SrMgAsH (space group P3m1) by DFT (r2SCAN) -> volume 20.4 Å³/atom
lanthanum borate (LaBO3) (space group R3m) by hybrid DFT (HSE06) -> theoretical Eg^dir 6.44 eV
Th3TlC (space group Pm-3m) by DFT (r2SCAN) -> density 11.46 g/cm^3, energy above the convex hull of competing phases 26 meV/atom, cohesive energy (E_coh) 5.81 eV/atom, N(EF) 0.87 per eV per atom
LuMg2Zn4 (space group I4/mmm) by DFT (PBE) -> volume 18.4 Å³/atom
Li3In3Mo2O12 (space group R3) by DFT (r2SCAN) -> density 5.59 g/cm^3, energy above the convex hull of competing phases 98 meV/atom, cohesive energy (E_coh) 4.89 eV/atom
PtCu3Ga8 (space group P4/mmm), wavelength: 532, thickness: 10 by r2SCAN, for the best-conducting or the mean polarisation -> lowest plasmon energy for the most conductive or the average polarisation 15.02 eV
KBa2Pt3Sb3 (space group P63/mcm) by r2SCAN+rVV10, from the Fermi surface -> mean plasma frequency 3.39 eV
NaLi2TaSe4 (space group I-42m) by DFT (r2SCAN) -> shear elastic modulus 7.4 GPa, tensile modulus 20.1 GPa
Zn2Sb3I (space group C2/c) by r2SCAN with spin-orbit coupling -> VB-edge spin splitting Δv from r2SCAN 0.000 meV, r2SCAN Rashba coefficient αR at the valence band maximum 0.00 eV Å, r2SCAN spin splitting at the conduction band minimum 0.000 meV, Rashba parameter at the conduction band minimum (r2SCAN) 0.00 eV Å, valley splitting at the valence band maximum (r2SCAN) 0.000 meV
SrAc2O4 (space group I-42d) by DFT (r2SCAN) -> volume 16.7 Å³/atom
strontium chloride (SrCl2) (space group P4/nmm) by hybrid DFT (HSE06) -> theoretical band-gap energy 5.91 eV [measured: SrCl2 (Fm-3m): band gap 7.5 eV (Cl K and L2)]
NaHfFeH6 (space group F-43m) by DFT (r2SCAN) -> density 6.49 g/cm^3, cohesive energy (E_coh) 3.16 eV/atom, N(EF) 0.117 per eV per atom
Heusler YPd2Pb by r2SCAN, for the best-conducting or the mean polarisation -> lowest plasmon energy for the most conductive or the average polarisation 12.20 eV
Cs2I5Br (space group R3m) by G0W0 with spin-orbit coupling -> theoretical band-gap energy 3.28 eV
Li5ScCl8 (space group Cmmm) by r2SCAN, of the electrons alone, at long wavelengths -> refractive index 1.705, birefringence Δn 0.034
CsBiTa2O7 (space group Pmc21) by hybrid DFT (HSE06) -> E_form -2.44 eV/atom
TlF (space group Cmcm) by r2SCAN+rVV10 -> density 8.53 g/cm^3, energy above the convex hull of competing phases 23 meV/atom, cohesive energy (E_coh) 3.49 eV/atom [measured: TlF (Pbcm): cohesive energy 582 kJ/mol (heats of formation); TlF (orthorhombic, Pbcm): density 8.36 g/cm³]
V2Tc2RuSi (space group Cmmm) by DFT (PBEsol) -> E_form -0.52 eV/atom
Ba2Pt (space group R-3m) by linear response in r2SCAN -> electron-phonon coupling constant λ (r2SCAN) 0.13
perovskite praseodymium scandate by the Hubbard-I limit (on PBEsol, with multiplets scaled to measurement) -> valency of the f-element ion within the Hubbard-I approximation 3, VB → f electron transfer energy in the Hubbard-I limit 5.6 eV
La2RuN3 (space group Immm) by DFT (PBEsol) -> density 7.80 g/cm^3, N(EF) 0.71 per eV per atom
silver aluminium sulfide (AgAlS2) (space group P-4m2) by hybrid DFT (HSE06) -> theoretical Eg^dir 2.74 eV [measured: AgAlS2 (chalcopyrite, I-42d): band gap 3.13 eV]
Pb3TeO4I2 (space group Amm2) by DD-r2SCANH with spin-orbit coupling -> bandgap difference (lowest direct − fundamental, DD-r2SCANH) 0.36 eV
CoO(OH) (space group R3m) by DFT (r2SCAN) -> magnetization M 0.00 μB/atom
PrNi2As2 (space group P4/nmm) by a learned potential, Reuss's bound at 300 K, on a structure that the potential relaxed and DFT didn't -> MLIP-predicted bulk modulus (Reuss average) at 300 K 123.2 GPa
MgAl2Ge3 (space group P2/m) by DFT (PBEsol) -> volume 17.7 Å³/atom
RaBaCu4As4 (space group Cmmm) by r2SCAN, from the Fermi surface -> mean plasma frequency 4.18 eV
ThGeSe (space group I4/mmm) by DFT (r2SCAN) -> density 8.76 g/cm^3, energy above the convex hull of competing phases -97 meV/atom, cohesive energy (E_coh) 5.57 eV/atom, N(EF) 0.16 per eV per atom [measured: ThGeSe (P4/nmm): density 8.75 g/cm³ (experimental density)]
MgZn12 (space group C2/m) by DFT (r2SCAN) -> volume 15.1 Å³/atom
BaPdBi3 (space group I4mm) by DFT (r2SCAN) -> volume 31.8 Å³/atom
Bi4Re2O13 (space group P-1) by r2SCAN+rVV10 -> frequency of the lowest Γ-point optical mode 28 cm⁻¹, frequency of the highest optical mode at the Γ point (LO–TO splitting included) 1010 cm⁻¹, smallest principal static dielectric constant 11.87
Ni3MnO4 (space group Cmmm), double counting: following, kelvin: 600 by PBEsol+DMFT at 600 K, paramagnetic -> DMFT bandgap Eg in the PM phase 3.7 eV, largest PM-state long-lived site magnetic moment along one axis calculated with DMFT 4.8 μ_B, max. local √⟨m_z²⟩ (DMFT) 4.82 μ_B